LiSnF<sub>3</sub> [R3m] / LDA / average volume per atom: 12 A^3/atom
KNa<sub>3</sub>Pt<sub>2</sub>H<sub>4</sub> [P-4m2] / DD-r2SCANH / calculated bandgap energy: 2.9 eV
ordered GaTe<sub>0.125</sub>Se<sub>0.875</sub> [P3m1], ε_[11-20] = -1.5%, uniaxial / rVV10 / energy difference ΔE with respect to the unstrained lattice: 1.441 meV atom⁻¹ / longitudinal stress in uniaxial tension (+) or compression (−): -1.184 GPa
Heusler Ru<sub>2</sub>MnGa / SevenNet-l3i5 (machine-learned potential) (remark: not the ground state) / lowest Γ-point phonon frequency excluding acoustic modes (imaginary reported as negative): -45.56 cm^-1
Cr2Mn [Cmcm], -1.6% biaxial strain in the (010) plane / PBEsol / near-Fermi-level density of states (DOS, window half-width ≈ 0.2 eV): 1.213 states/eV per atom / energy difference ΔE with respect to the unstrained lattice: 8.601 meV atom⁻¹ / mean in-plane stress (negative in compression): -8.063 GPa
CdSiF<sub>6</sub> [R-3] / AM05 / electron effective mass m*: 0.57 m_0
Mg<sub>2</sub>GeSiAs<sub>4</sub> [I-4] / PET-OMat-S (machine-learned potential) / modulus of rigidity (Hill average): 27.41 GPa / polycrystalline Young's modulus (Hill): 70.34 GPa / elastic stiffness c11: 84.98 GPa / elastic stiffness c12: 40.12 GPa / elastic stiffness c13: 42.59 GPa / elastic stiffness c33: 68.00 GPa
silicon phosphide [R-3m], +2% (0001) biaxial strain / rev-vdW-DF2 / calculated min. direct gap: 1.329 eV; vs experiment: unstrained SiP (Cmc21): band gap = 1.71 eV